Calculated properties

PBE+D3(BJ) gives orthorhombic LiAuClI (space group Pmm2, #25) an atomic volume of 26.3 A^3/atom.
HSE06 gives tetragonal ordered CdSe0.8Te0.2 (space group I-4m2, #119) a calculated band gap Eg of 1.25 eV. In experiments on CdSe0.8Te0.2 (alloy, P63mc), the band gap is 1.56 eV (film, optical absorption).